According to PET-MAD-S 1.6 (machine-learned potential), intermetallic VPd3Cu2 in P4/mmm, #123 has a cell volume per atom of 13.5 Å³/atom.

According to DFT-HSE06, BiSb3V4O16 in P2, #3 has a cell volume per atom of 13.5 Å³/atom.

At the DFT-r2SCAN level, CsCaHF2 in P4/mmm, #123 shows a cell volume per atom of 18.7 Å³/atom.

According to DFT-PBEsol, Nb4BC7 in P-6m2, #187 has a cell volume per atom of 8.9 Å³/atom.

At the PET-OMat-S (machine-learned potential) level, Cu2In2Te3S in C2, #5 shows a cell volume per atom of 28.5 Å³/atom.

According to DFT-r2SCAN, intermetallic VMnCo2 in Fm-3m, #225 has a cell volume per atom of 11.9 Å³/atom.

At the DFT-PBEsol level, intermetallic NiRhAgCu3 in I4/mmm, #139 shows a cell volume per atom of 12.5 Å³/atom.

At the DFT-HSE06 level, CsK3NiO4 in Cm shows a cell volume per atom of 19.8 Å³/atom.

At the PET-MAD-S 1.6 (machine-learned potential) level, the strontium tin telluride Sr2SnTe3 in C2/c, #15 shows a cell volume per atom of 35.9 Å³/atom.

According to DFT-PBEsol, Hf2Fe2Ir4CoNi3Ga4 in Fmm2, #42 has a cell volume per atom of 13.4 Å³/atom.

According to DFT-PBEsol, α-Sr2CrO4 in I4/mmm has a cell volume per atom of 12.6 Å³/atom. When Sr2CrO4 (Pna21) is measured, the volume is 14.80 Å³/atom (diffraction).

According to DFT-PBEsol, intermetallic Ti2CoCu in Fm-3m, #225 has a cell volume per atom of 13.3 Å³/atom.

According to SevenNet-l3i5 (machine-learned potential), NaAcPb2Se2S2 in Imm2, #44 has a cell volume per atom of 28.6 Å³/atom.

At the DFT-PBEsol level, intermetallic MnRh2Al3 in P4/mmm, #123 shows a cell volume per atom of 12.9 Å³/atom.

At the DFT (LDA) level, Cs2MgCrH6 in P-3m1 shows a cell volume per atom of 16.0 Å³/atom.

At the rev-vdW-DF2 level, the nickel platinum oxide NiPtO4 in P2/m, #10 shows a cell volume per atom of 10.9 Å³/atom.